Simulation summary

formula; space group; case; method; remark; result; experiment
rock salt lead monoselenide; -; neutral F interstitial defect (F_{i}), Pb-rich case, periodic cell with 32 atoms; SevenNet-0 (machine-learned potential); -; defect formation energy -2.35 eV; -
InTe (indium(II) telluride); P63/mmc, #194; 2D form, layer count 3; LDA; -; ionization potential 5.12 eV; -
Sb2Te3 (diantimony tritelluride); R-3m, #166; 2D form, layer count 2; HSE06; -; electron affinity 4.23 eV; -
InB2PAs2; P3m1, #156; Si-for-B substitution (SiB) (next to 4 As), 1 out of 8; PBEsol; -; substitution energy 0.50 eV; -
4Hb-tantalum(IV) selenide; -; 2D form, layer count 4; PBE+D3(BJ); doubtful; work function 5.41 eV; -
CoPt2Cu; Pmmm, #47; Pd-for-Pt substitution (PdPt), 12.5% Pd substitution; PBEsol; -; "density of states within about 0.4 eV of the Fermi level 0.950 states/eV per atom; spin polarisation near the Fermi level -50.54 %; net spin moment of the cell 10.59 μB; largest spin moment on one atom 1.998 μB"; -
Hf3CN2; Immm; (001) surface, 4.8 Å film; LDA; -; work function 2.90 eV; -
FeNiF4; Cmmm, #65; (010) face, slab thickness = 13.4 Å; PBEsol; -; "mean distance to the nearest neighbour 2.009 Å; distance between the film's outermost nuclei 12.82 Å; shortest distance between two atoms 1.974 Å"; -
Cd2ZnS2Se; I-4m2; -; PBEsol; -; volume 23.7 Å³ per atom; -
Na2Au3; -; (100) slab, ca. 7 Å thick, outermost gold exchanged for nickel; PBE; doubtful; density of states within about 0.2 eV of the Fermi level 1.158 states/eV per atom; -
Zr2CSi; Pmc21; neutral C-on-Si antisite, 32-atom cell, from the pure elements; PBEsol; -; defect formation energy 0.97 eV; -
α-alane (aluminum trihydride); -; (11-20) face, slab thickness = 6.7 Å; revPBE+D3(BJ); -; ionization potential 6.59 eV; -
Cs6TeSF2; Fm-3m; -; RPBE; -; "hole mass (harmonic mean over directions) 1.217 m_e; shear modulus (Hill average) 8.50 GPa; Young's modulus (Hill average) 21.52 GPa; highest zone-centre vibration of the computed cell 192.8 cm⁻¹"; -
In4Se3S; Cm, #8; 2D form, layer count 2; PBE+D3(BJ); doubtful; electron affinity 4.51 eV; -
rutile vanadium(IV) oxide; -; -; LDA; -; volume 9.4 Å³ per atom; volume = 9.77 Å³/atom (diffraction)
AuGa; Pnma, #62; -; PBEsol+D3; doubtful: it includes the strain energy of another functional's geometry; energy of formation -0.29 eV per atom; -
In4GaAs2Sb3; R3m, #160; -; PBEsol; -; "lattice constant a 4.437 Å; lattice constant c 54.30 Å; density 5.619 g/cm³; mean distance to the nearest neighbour 2.676 Å; shortest distance between two atoms 2.629 Å"; -
Mo2S3Se; P-3m1, #164; neutral Se on the S site (SeS) (site 2 of 3), supercell size: 36 atoms; PBE+D3(BJ); -; "mean outward shift of the defect site's first shell of neighbours 0.041 Å; largest shift of a host atom 0.047 Å"; -
WMo2S6; Cm, #8; -; PBE+D3(BJ); -; mean spacing of the layers 5.997 Å; -
AsP; -; 2D form; PBEsol; -; "lattice constant a 4.406 Å; lattice constant b 10.54 Å; height between the outermost atoms 2.394 Å"; -
Cu3TaSe3S; R3m; -; PBEsol; -; "density 6.190 g/cm³; mean distance to the nearest neighbour 2.355 Å; lattice constant a 7.793 Å; lattice constant c 9.801 Å; mean distance from S to its 4 nearest neighbours 2.305 Å; mean distance from Se to its 4 nearest neighbours 2.444 Å"; -
TiSi (titanium monosilicide); Cmmm, #65; Ni-for-Si substitution (NiSi), 1 out of 16; r2SCAN; -; substitution energy -0.37 eV; -
Fe3Sn; P63/mmc, #194; (0001) face, slab thickness = 6.4 Å; r2SCAN; doubtful: it includes the strain energy of another functional's geometry; surface energy 1.46 J/m²; -
AgCuAu2Sn2; Immm, #71; (100) face, slab thickness = 4.0 Å; PBE; -; "mean distance to the nearest neighbour 2.717 Å; distance between the film's outermost nuclei 3.531 Å; shortest distance between two atoms 2.672 Å"; -
Ga2Cu; Fm-3m; (110) surface, 4.1 Å film; PBEsol; -; work function 4.49 eV; -
TaSi3C4; P3m1; -; GFN1-xTB (tight binding); -; volume 11.9 Å³ per atom; -
SnSiO4; Cmmm, #65; (010) face, slab thickness = 6.5 Å; PBEsol+D3; -; electron affinity 6.02 eV; -
CsCl-type LiHg; Pm-3m; -; PBEsol; -; lattice constant a 3.259 Å; a = 3.29 Å (CsCl type, 298 K)
CdZnO2; R3m, #160; (11-20) face, slab thickness = 10.1 Å; PBEsol; -; electron affinity 5.07 eV; -
SiO2; -; (100) film, about 8 Å thick, with Se for the outermost O; LDA; -; ionization potential 5.87 eV; -
rock-salt TiN; Fm-3m; (110) surface, 8.9 Å film; PBEsol; -; work function 3.13 eV; TiN (Fm-3m): work function = 4.7 eV
FeB4 (iron tetraboride); Pnnm, #58; (010) face, slab thickness = 7.9 Å; PBEsol; doubtful; "mean distance to the nearest neighbour 1.737 Å; distance between the film's outermost nuclei 7.302 Å; shortest distance between two atoms 1.626 Å"; -